Calculated properties

formula; symmetry; case; measured; method; remark; calculated Eg (direct) [eV]
GeSi₇C₈; Pm, no. 6; -; -; HSE06@PBE; -; 3.003
alpha-NaOH; Cmcm, no. 63; -; -; DFT (LDA); -; 3.138
W₄S₃Se₅; P3m1, no. 156; P3m1 order with 25% unlike pairs; -; GLLB-SC; -; 0.762
GaAlSb₂; R3m, no. 160; -; -; PBE0@PBE; -; 1.449
Si₂GeSn; Pmm2, no. 25; -; -; PBE0; doubtful: the step to a band edge, which was taken from another method's bands, may not hold here; 1.525
HfSSe; P3m1, no. 156; -; -; GW (G₀W₀@PBE); -; 2.434
ScInGaN3; Imm2; +1.2% biaxial strain in the (001) plane; -; B3LYP; -; 2.975
wurtzite ZnTe; -; -; ZnTe (P63mc): band gap 2.3 eV (nanostructure, micro-photoluminescence of single nanowires at room temperature); GW (G₀W₀@PBEsol); -; 2.260
InGaN₂; P3m1, no. 156; -; In0.5Ga0.5N (alloy, wurtzite, P63mc): band gap 1.75 eV (film, 295 K, optical absorption); hybrid DFT (HSE06); -; 1.231
MgZnO₂; P4̄m2, no. 115; at 4 GPa; MgZnO2 (alloy, P63mc): band gap 4.5 eV (film); HSE06@PBE; -; 3.854
Zn₄Se₃Te; Cm, no. 8; +1% uniaxial strain along [010]; -; HSE06@PBE; -; 1.698
MgO; Fm3̄m, no. 225; -; band gap 7.8 eV (direct); DFT (PBE); -; 4.489
Ga₂AlN₃; P3m1, no. 156; -; Ga2AlN3 (alloy, P63mc): band gap 4.09 eV (film, photoluminescence peak); DFT (PBE); -; 2.186
wurtzite BAs; P63mc; +2% biaxial strain in the (0001) plane, other dimensions held; unstrained BAs (zinc blende, F-43m): smallest direct gap 4.12 eV (300 K, spectroscopic ellipsometry); GW (G₀W₀@PBE); -; 2.372
willemite-II Si3N4; I-43d; +2% biaxial strain in the (001) plane; unstrained Si3N4 (Fd-3m): band gap 4.85 eV (powder, soft X-ray emission and absorption); DFT (PBE); -; 4.073
trigonal Li₂ZrF₆; -; -; -; DFT (PBE); -; 6.792
B2 CsI; -; at 8 GPa; CsI (Pm-3m) at ambient pressure: band gap 6.2 eV; PBE0@PBE; -; 5.220
BiSbSeTe₂; P1, no. 1; +4.5% shear strain between [100] and [001]; -; HSE06@PBE; -; 0.443
Li4Cl3Br; Cmmm; -; -; HSE06@PBE; -; 6.565
TiSi₂O₆; C2, no. 5; +1.5% biaxial strain in the (001) plane, other dimensions held; -; DFT (PBE); -; 4.133
AlBAs₂; I2₁2₁2₁, no. 24; -3% uniaxial strain along [001], other dimensions held; -; HSE06@PBE; -; 1.249
laffittite (AgHgAsS₃); -; +0.5% biaxial strain in the (001) plane; unstrained AgHgAsS3 (Cc): optical gap 1.9 eV (at an unstated temperature); PBE+D3(BJ); -; 1.268
ZnS; P3m1, no. 156; -; ZnS (zinc blende, F-43m): band gap 3.7 eV; DFT (r2SCAN); -; 2.735
Ta2O5; C2/m; -1.5% biaxial strain in the (001) plane; unstrained Ta2O5 (Amm2): band gap 4.0 eV (powder, diffuse reflectance); DFT (r2SCAN); -; 2.549
HfZrCl₈; P2, no. 3; -; -; HSE06@PBE; -; 5.260
MgZn₂Se₃; P3m1, no. 156; on the lattice of MgZn2S3; -; revPBE; -; 2.258
GeSi₂N₄; Pm, no. 6; -1% uniaxial strain along [010]; -; HSE06+D3(BJ); -; 5.521
HfSnO4; P-4m2; -; -; GW (G₀W₀@PBE); -; 3.033
InGa3SeS3; P3m1; -2% uniaxial strain along [0001]; -; optB88-vdW; -; 0.651
GeSi₂O₆; C222, no. 21; +0.8% biaxial strain in the (001) plane; -; DFT (r2SCAN); -; 5.480
Sc₄In₃N₇; C2/m, no. 12; -1% uniaxial strain along [010]; -; hybrid DFT (HSE06); -; 2.902
kyanite (Al₂SiO₅); P1̄, no. 2; -; band gap 9.4 eV (kyanite, 300 K, normal-incidence specular reflectance); HSE06@PBE; -; 7.853